DFT results

Calculations on CuNiRhZr [#47] ([001] axis strained by +4.5%, remaining dimensions unchanged) with PBEsol yield a density of electronic states g(E) within roughly 0.2 eV on either side of the Fermi level of 0.235 states/eV per atom, a mean Fermi velocity ⟨vF⟩ of 3.491 10⁵ m/s, a strain energy per atom of 21.48 meV per atom and a uniaxial stress (+ tensile, − compressive) of 10.77 GPa.
With PBEsol, we obtain for SnRhIrTi [#119] a Hill shear modulus of 89.07 GPa, an E_VRH of 235.8 GPa, an elastic modulus C11 of 299.3 GPa, an elastic modulus C12 of 188.6 GPa, an elastic modulus C13 of 168.8 GPa and an elastic modulus C33 of 358.3 GPa.
Calculations on Zr2CaTeO8 [#65] ((001) plane strained biaxially by -1.5%) with SevenNet-l3i5+D3(BJ) (machine-learned potential) (remark: without LO-TO splitting) yield a maximum zone-center phonon frequency (no LO-TO splitting) of 807 cm^-1.
Calculations on HfScN [#187] with LDA yield a calculated electronic band gap of 0.0 eV.
Calculations on Sr3BPO3 [P63/mmc] with MACE-MPA-0 (machine-learned potential) yield a volume per atom of 19 Å^3/atom. In experiments on it, the volume is 19.02 Å³/atom (diffraction).
With r2SCAN+D3(BJ), we obtain for Li4NI [P4/nmm] a volume per atom of 21 Å^3/atom.
Calculations on Cs2NiF5 [P4/mmm] with r2SCAN (remark: doubtful) yield a conduction-band effective mass of 9.20 m_0.
Calculations on Au3Ti2 [#12] with MACE-MPA-0 (machine-learned potential) (remark: without LO-TO splitting) yield a maximum zone-center phonon frequency (no LO-TO splitting) of 199 cm^-1.
With r2SCAN+SOC, we obtain for ordered CaIn0.5Ga0.5N [#99] (under 6 GPa pressure) a calculated electronic band gap of 0.0 eV.
With PET-OMat-S+D3(BJ) (machine-learned potential), we obtain for 1T-hafnium(IV) sulfide a volume per atom of 21 Å^3/atom.
Calculations on CaAuGa6 [P4/mmm] with PBEsol yield a volume per atom of 19 Å^3/atom.
With r2SCAN+D3(BJ)-ATM, we obtain for AgIn [Cmcm] a density of electronic states g(E) within roughly 0.2 eV on either side of the Fermi level of 0.308 states/eV per atom.